DFT results

We ran G0W0 with spin-orbit coupling on ilmenite-type CaPbO3 (R-3) and found that its computed band gap is 3.11 eV.
Experiment gives GeHfTe (P4/nmm) a volume of 21.22 Å³/atom (diffraction). We ran r2SCAN+D4 on GeHfTe (P4/nmm) and found that its atomic volume is 21.2 A^3/atom.
We ran DFT-r2SCAN on Zr2Pd2GaBi (P-4m2) (temperature: 300) and found that its maximum directional lattice thermal conductivity at 300 K from the Boltzmann transport equation with r2SCAN is 8.79 W m-1 K-1, its r2SCAN BTE phonon thermal conductivity κph in the direction of poorest heat conduction at 300 K is 7.28 W m-1 K-1, its κL,max/κL,min at 300 K (r2SCAN, BTE) is 1.21, its isotopically pure average lattice thermal conductivity at 300 K (r2SCAN, BTE) is 8.46 W m-1 K-1, its mean phonon Γ/ω (r2SCAN, 300 K) is 0.6 % and its phonon mean free path at which the normalized cumulative κL reaches 0.5 (BTE with r2SCAN, T = 300 K) is 71.7 nm.
When BaN2Si (Cmce) is calculated with r2SCAN, of the electrons alone, at long wavelengths, the RI is 2.214 and the birefringence Δn is 0.067.
When Ga2Zr (Fd-3m) is calculated with DFT-r2SCAN, the ΔHf is -0.55 eV/atom.
When FOSc (Pca2_1) is calculated with r2SCAN, on the structure from r2SCAN, of the electrons alone, at long wavelengths, the index of refraction computed with r²SCAN is 1.888 and the Δn (r2SCAN) is 0.186.
We ran DFT-r2SCAN on CaCd2Y (Fm-3m) and found that its computed band gap is 0.00 eV.
When Be2Ni3Zn (P4/mmm) is calculated with DFT-r2SCAN, the density ρ is 7.46 g/cc, the energy relative to competing phases is 2 meV/atom, the cohesive energy (E_coh) is 4.23 eV/atom and the electronic density of states at the Fermi level N(EF) is 0.30 per eV per atom.